HfPd$_2$Si$_2$ [I4/mmm], on the lattice of HfNi2Si2 | DFT (PBEsol) | average nearest-neighbor distance: 2.324 angstrom | mean distance d$_{avg}$ of the 4 nearest atoms from the Pd site: 2.295 angstrom
body-centered cubic Nb | DFT (PBE) | volume per atom: 18.2 A^3/atom; vs measured: volume 18.07 Å³/atom (diffraction)